Simulation summary

Within PET-OMat-S (machine-learned potential), Nb6Re7 (space group R-3m, #166) is found to have a volume of 17.0 Å³/atom.

Within DFT-PBEsol, Ge4SeTe3 (space group Pm) (at 2 GPa) is found to have a volume of 24.2 Å³/atom.

ordered Hf0.75Ti0.25Se2 (space group R-3m, #166) (external pressure of 1.5 GPa) was studied in r2SCAN+D3(BJ), where its volume equals 23.9 Å³/atom.

Within r2SCAN+rVV10, Cl2HK (space group P21/m, #11) is found to have a volume of 24.8 Å³/atom.

Within EAM (force field), Ag2Pt5Zr (space group I4/mmm, #139) is found to have a volume of 16.3 Å³/atom.

As measured, NiTe2 (P-3m1) has a volume of 22.94 Å³/atom (diffraction). Within rVV10, NiTe2 (space group P63/mmc, #194) is found to have a volume of 24.9 Å³/atom.

Cd5STe5Zn (space group P3m1, #156) was studied in DFT-r2SCAN, where its volume equals 32.4 Å³/atom.

CrMn2I6 (space group C2/m) (+0.5% biaxial strain in the (001) plane) was studied in BEEF-vdW, where its volume equals 37.4 Å³/atom.

Within DFT-r2SCAN, CaSn4Se5 (space group R-3m) is found to have a volume of 27.4 Å³/atom.

Fe3Ni4Pt (space group Pmmm, #47) (under uniaxial strain of -1% in the [100] direction) was studied in PET-OMat-S (machine-learned potential), where its volume equals 11.8 Å³/atom.

HfZn3Zr2 (space group I4/mmm, #139) (I4/mmm-type order, 56% pairs of dissimilar atoms) was studied in PET-OMAD-S (machine-learned potential), where its volume equals 17.7 Å³/atom.

Within SevenNet-0 (machine-learned potential), O4TaTi (space group P21/c, #14) is found to have a volume of 11.4 Å³/atom.

Cu3V (space group P63/mmc, #194) was studied in DFT-r2SCAN (remark: not the ground state), where its volume equals 12.4 Å³/atom.

In2TeSe (space group P-6m2) (P-6m2 order with 33% unlike pairs) was studied in PET-MAD-S 1.6+D3(BJ) (machine-learned potential), where its volume equals 32.1 Å³/atom.

Mg6ZnGa2 (space group P-62m) was studied in DFT-r2SCAN, where its volume equals 19.4 Å³/atom.

Within DFT-PBEsol, La3Pb4 (space group Immm, #71) is found to have a volume of 32.8 Å³/atom.

Measurements on O2Sn (P42/mnm) find a volume of 11.97 Å³/atom (diffraction). fluorite-type O2Sn (space group Fm-3m, #225) was studied in MS-B86bl, where its volume equals 11.1 Å³/atom.

Rb3SbTe4 (space group I-43m, #217) was studied in MACE-MPA-0 (machine-learned potential), where its volume equals 45.3 Å³/atom.

CuNiY (space group Pmma, #51) was studied in r2SCAN+rVV10, where its volume equals 17.5 Å³/atom.

ilmenite CdSnO3 (space group R-3) (at 6 GPa) was studied in DFT-r2SCAN, where its volume equals 12.6 Å³/atom.

AlMgPt2 (space group P4/mmm, #123) (under uniaxial strain of +0.5% in the [001] direction) was studied in MS0, where its volume equals 14.7 Å³/atom.

Within DFT-PBEsol, Mn3Ir4Ga (space group Pmmm) (-0.8% biaxial strain in the (001) plane) (remark: doubtful) is found to have a volume of 13.1 Å³/atom.

Within r2SCAN+rVV10, Ag2CuSn (space group P4/mmm) is found to have a volume of 17.0 Å³/atom.

Within DFT-r2SCAN, ClCuLaO7Ta2 (space group P4/mmm, #123) is found to have a volume of 14.7 Å³/atom.

Ag5Pt2 (space group I4/mmm) was studied in MACE-MPA-0 (machine-learned potential), where its volume equals 17.2 Å³/atom.

Within DFT-r2SCAN, Cr2HfIn (space group P4/mmm, #123) (remark: not the ground state) is found to have a volume of 17.2 Å³/atom.

LaSi2Zn2 (space group P4/mmm, #123) was studied in PET-OMAD-S (machine-learned potential), where its volume equals 18.0 Å³/atom.

In the lab, unstrained C20H16Br2 (P-1) shows a volume of 10.60 Å³/atom (133 K, diffraction). Within rVV10, C20H16Br2 (space group P-1, #2) (+0.8% isotropic strain within the (001) plane) is found to have a volume of 10.4 Å³/atom.

Within DFT-PBEsol, Cd2SbZr (space group I-4m2, #119) is found to have a volume of 21.3 Å³/atom.

Cu7Fe (space group I4/mmm) was studied in EAM (force field), where its volume equals 11.8 Å³/atom.

ordered La2In0.5Ga0.5N (space group P-6m2, #187) was studied in DFT-HSE06, where its volume equals 25.2 Å³/atom.

Within r2SCAN+rVV10, ordered MoOI0.5Cl3.5 (space group P1, #1) (external pressure of 1 GPa) is found to have a volume of 22.8 Å³/atom.